Simulation summary

compound  symmetry  system  functional  remark  result  experiment
AuNaPbTe2  P2/c, No. 13  -  PBEsol  -  conduction-band effective mass 0.25 m_0  -
Nb4Si4TaTi  P4/m, No. 83  under biaxial strain of -0.5% in the (001) plane  HSE06  -  N(E) within ~0.2 eV of EF 0.396 states/eV per atom; strain energy 0.978 meV per atom; avg. in-plane stress (+ = tension) -2.194 GPa  -
Au2Cl6Ra  Immm, No. 71  -  r2SCAN  -  formation enthalpy -1.20 eV atom⁻¹  -
MgNi2Zn3  P6/mmm, No. 191  -  PET-OMat-S (machine-learned potential)  -  stiffness matrix element C44 46.79 GPa; VRH Poisson's ratio 0.305; aggregate compressional wave velocity VP 4.942 km s⁻¹; shear sound speed (polycrystalline) 2.618 km s⁻¹; Debye temperature ΘD from the average sound velocity 355.9 K  -
LiO (lithium peroxide)  P42/mnm, No. 136  at 5 GPa  DD-RSH-CAM  -  calculated direct band gap 9.209 eV  LiO (P63/mmc) at ambient pressure: optical gap = 3.0 eV (powder, 295 K, UV/Vis diffuse reflectance)
C6Si3Ta2Ti  P3m1, No. 156  +2.4% shear, axes [0001] and [11-20]  LDA  -  N(E) within ~0.4 eV of EF 0.317 states/eV per atom  -
PtRh  Pmmn, No. 59  -  r2SCAN  -  mean atomic volume 14.5 A^3/atom  -
PbSe2 (lead diselenide)  I4/mcm, No. 140  -  r2SCAN  without LO-TO splitting  highest-frequency Γ mode without LO–TO splitting 271 1/cm  -
CrIr3  Pm-3m  +0.75% biaxial strain in the (110) plane  PBEsol  -  softest optical mode frequency at q = 0 (negative if unstable) 119.9 1/cm  -
Pt3S3Se5Zr  Pm, No. 6  -  rVV10  without LO-TO splitting  highest-frequency Γ mode without LO–TO splitting 346 1/cm  -
Ba2SeTe  P4/mmm  -  HSE06  -  calculated energy gap 2.49 eV  -
OSb2Sr5Te  P4/mmm, No. 123  -  HSE06  -  calculated energy gap 1.51 eV  -
AgCu8  I4/mmm, No. 139  under biaxial strain of +0.8% in the (001) plane  PET-OMAD-S (machine-learned potential)  -  strain energy 0.373 meV per atom; avg. in-plane stress (+ = tension) 0.611 GPa  -
Co3Si  P63/mmc, No. 194  -2.4% uniaxial strain parallel to [0001]  PBEsol+DMFT  -  calculated energy gap 0.00 eV  unstrained Co3Si (phase not stated): band gap = 0 eV (metallic, no gap)
MgRb2Se4Sn  I-4, No. 82  -  PBEsol  -  formation enthalpy -0.95 eV atom⁻¹  -
Re6AlGe  Pm-3  -  PBEsol  -  formation enthalpy 0.26 eV atom⁻¹  -